DFT results

At the PET-OMat-S (machine-learned potential) level, Li2IrOsO6 (R-3) shows a lowest zone-centre optic mode frequency (negative when imaginary) of 126.0 cm^-1.
According to PET-OMat-S (machine-learned potential), Fe4Co2PtNi (Amm2) has a lowest zone-centre optic mode frequency (negative when imaginary) of 60.45 cm^-1.
At the PBE level, Ga2Al2N3As (Pm) shows a density of electronic states g(E) within roughly 0.2 eV on either side of the Fermi level of 0.054 states/eV per atom.
At the vdW-DF-C09 level, Li4Fe3CoO8 (R-3m) shows a density of electronic states g(E) within roughly 0.4 eV on either side of the Fermi level of 0.663 states/eV per atom, a near-EF spin polarization of 0.58 % and a highest spin moment of any atom of 3.495 μB.
At the r2SCAN level, NaMnO2 (P-1) (+0.5% [001] uniaxial strain) (remark: doubtful: it includes the strain energy of another functional's geometry) shows a strain energy of 0.779 meV atom⁻¹.
According to PBEsol, FeO (R-3m) has a density of electronic states g(E) within roughly 0.4 eV on either side of the Fermi level of 0.648 states/eV per atom, a maximum zone-centre vibrational frequency of the computational cell of 423.8 cm^-1 and a highest spin moment of any atom of 3.330 μB. Experimentally, FeO (Fm-3m) has an ordered moment of 4.03 μB (for Fe, for the composition Fe₀.₉₉O, at 8 K, by neutron diffraction, on a powder).
According to PBE, Pt3PdGeSi3 (Pm) (+3% biaxial strain in the (010) plane) has an a-axis lattice constant of 5.870 Å, a lattice parameter b of 3.481 Å, a unit-cell parameter c of 6.267 Å, a volumetric mass density of 11.01 g/cm³, an avg. NN distance rNN of 2.468 Å and a minimum first-shell distance around Ge of 2.548 Å.
According to PBEsol, Sr2RuNbO6 (I4/m) (-3% uniaxial strain along [110]) has a magnetic moment of 0.10 Bohr magnetons per atom.
At the revPBE level, VNbO4 (Cmmm) shows a mean atomic volume of 11.3 Å^3/atom.
At the r2SCAN level, MoWS6 (P4mm) (remark: doubtful: it includes the strain energy of another functional's geometry) shows a heat of formation of -0.13 eV/atom.
At the PBE level, Al2PAs (P-4m2) (+2.4% (001) biaxial strain) shows an a-axis lattice constant of 4.068 Å, a unit-cell parameter c of 5.485 Å, a volumetric mass density of 2.925 g/cm³, an avg. NN distance rNN of 2.439 Å, a minimum first-shell distance around As of 2.482 Å and a longest As–X distance (X = first-shell neighbor) of 2.482 Å.
According to r2SCAN+rVV10, CaNi5 (P6/mmm) has a magnetic moment of 0.42 Bohr magnetons per atom.
At the PBEsol level, Pd3Cu (Pmmm) (remark: without LO-TO splitting) shows a highest phonon wavenumber at q = 0 (without LO–TO splitting) of 235 cm^-1.
According to revPBE+D3(BJ), Al3GaP4 (P-43m) has a mean atomic volume of 19.8 Å^3/atom.
According to Tersoff (force field), hexagonal-diamond Ge (P63/mmc) (under 3 GPa) has a mean atomic volume of 21.8 Å^3/atom. When Ge (Fd-3m) at ambient pressure is measured, the volume is 22.63 Å³/atom (diffraction).
According to PBEsol, MnFePtNi (Pmmm) (+3% strain along the [001] axis, no transverse cell relaxation) has a density of electronic states g(E) within roughly 0.4 eV on either side of the Fermi level of 0.906 states/eV per atom, a highest spin moment of any atom of 3.185 μB and a uniaxial tensile stress (negative in compression) of 9.055 GPa.
At the PBEsol level, MoFe (Cmmm) shows a mean atomic volume of 13.2 Å^3/atom.
According to optB88-vdW, a two-dimensional crystal of WMoTe2S2 (isotropic in-plane strain of +2.4%) has a vacuum work function of 4.82 eV.
According to PBEsol, CdPbSeTe (P3m1) has a directionally averaged hole effective mass (harmonic mean) of 0.415 m0.
According to r2SCAN, orthorhombic tridymite (SiO2) (C2221) (remark: doubtful: it includes the strain energy of another functional's geometry) has a heat of formation of -3.05 eV/atom. In the lab, SiO2 (low quartz (α-quartz), P3121) shows a formation enthalpy of -910.9 kJ/mol, or -3.147 eV/atom (298 K).
At the PBEsol level, Cd2MnZnTe4 (Cm) shows a mean atomic volume of 31.9 Å^3/atom.
According to HSE06, InGaPAs (R3m) (-1.2% (0001) biaxial strain) has a calculated lowest direct band-gap energy E_dir of 0.916 eV.
At the PBEsol level, CdCoO2 (Pmc21) (antiferromagnetic order between adjacent (100) planes) shows a volumetric mass density of 6.259 g/cm³ and an avg. NN distance rNN of 1.989 Å.
At the WC level, D03 Cr3Al (Fm-3m) (remark: doubtful) shows a density of electronic states g(E) within roughly 0.2 eV on either side of the Fermi level of 0.395 states/eV per atom, an average Fermi velocity of 2.079 10⁵ m/s, a near-EF spin polarization of -29.53 % and a highest spin moment of any atom of 1.971 μB.